DFT results

Ga2Te5 (digallium pentatelluride) (space group I4/m); r²SCAN; volume: 32.8 Å^3/atom
Co2Sn2Si (space group P-3m1); r2SCAN-L; volume: 17.8 Å^3/atom
ordered In0.5Ga0.5P0.25As0.75 (space group R3m), at 1 GPa; r²SCAN; volume: 24.6 Å^3/atom
NaGeH3 (germylsodium) (space group R3m); LDA; volume: 13.8 Å^3/atom
TiMoInC (space group P63mc); TM; volume: 14.5 Å^3/atom
Ba2ScHfO6 (space group Fm-3m); GGA-PBEsol; volume: 14.3 Å^3/atom
HgCd5S3Se3 (space group P3m1); PBE0; volume: 27.2 Å^3/atom
PbSiGe2 (space group C2/m), +3% uniaxial strain along [010]; PET-OMat-S (machine-learned potential); volume: 27.5 Å^3/atom
CrAlS3 (space group Cmc21); rVV10; volume: 19.7 Å^3/atom
WRu2Zn (space group Fm-3m); PET-OMat-S (machine-learned potential); volume: 14.4 Å^3/atom
ordered Mg0.5Hg1.5La (space group P4/mmm); r²SCAN; volume: 26.1 Å^3/atom
SrZnO2 (strontium zinc oxide) (space group Cmcm); HSE; volume: 13.8 Å^3/atom [experiment: SrZnO2 (Pnma): volume 13.90 Å³/atom (diffraction)]
Ti4WCo3 (space group P4/mmm); SevenNet-l3i5 (machine-learned potential); volume: 13.9 Å^3/atom
La2RhAu (space group R3m); PET-MAD-S 1.6 (machine-learned potential); volume: 27.5 Å^3/atom
In2GaAs2Sb (space group P1); r2SCAN+D3(BJ); volume: 28.1 Å^3/atom
TiAgAl (space group P63/mmc); PET-OMat-S (machine-learned potential); volume: 16.8 Å^3/atom
In2S (indium(I) sulfide) (space group R-3m); LDA; volume: 23.4 Å^3/atom
NaP3 (space group I4/mcm); r2SCAN+D3(BJ)-ATM; volume: 24.8 Å^3/atom
PtSiS (space group Pca21); SevenNet-0+D3(BJ) (machine-learned potential); volume: 16.0 Å^3/atom
Ba2CuS3 (space group Immm); GGA-PBEsol; volume: 25.7 Å^3/atom
Sb2S3 (space group P-1); r2SCAN+D3(BJ); volume: 28.1 Å^3/atom [experiment: Sb2S3 (Pnma): volume 24.37 Å³/atom (diffraction)]
ordered Zn0.8Hg0.2Se0.2Te0.8 (space group I-4); Stillinger-Weber (force field); volume: 28.1 Å^3/atom
Te3SeO8 (space group C2), at 4 GPa; r2SCAN+D3(BJ)-ATM; volume: 13.4 Å^3/atom [experiment: Te3SeO8 (P-1) at ambient pressure: volume 14.64 Å³/atom (diffraction)]
Ti3GeO8 (space group C2/m); r²SCAN; volume: 10.1 Å^3/atom
hexagonal FeGe (space group P6/mmm); MACE-MPA-0 (machine-learned potential); volume: 14.2 Å^3/atom [experiment: FeGe (P213): volume 12.89 Å³/atom (diffraction)]
SnZrI5Cl (space group P1); HSE; volume: 41.1 Å^3/atom
Ba3SrHf2Se6S2 (space group C2); r²SCAN; volume: 32.8 Å^3/atom
PtPdTe4 (space group P-3m1); rSCAN; volume: 25.5 Å^3/atom
AlInGaBAs4 (space group Pm), at 3 GPa; r²SCAN; volume: 20.8 Å^3/atom
ordered BaCdSi0.25Ge0.75 (space group I4mm); r²SCAN; volume: 29.0 Å^3/atom
ZnIr2Ga (space group Fm-3m); MACE-MPA-0 (machine-learned potential); volume: 14.0 Å^3/atom
MoRh2Zn (space group P4/mmm); AM05; volume: 13.7 Å^3/atom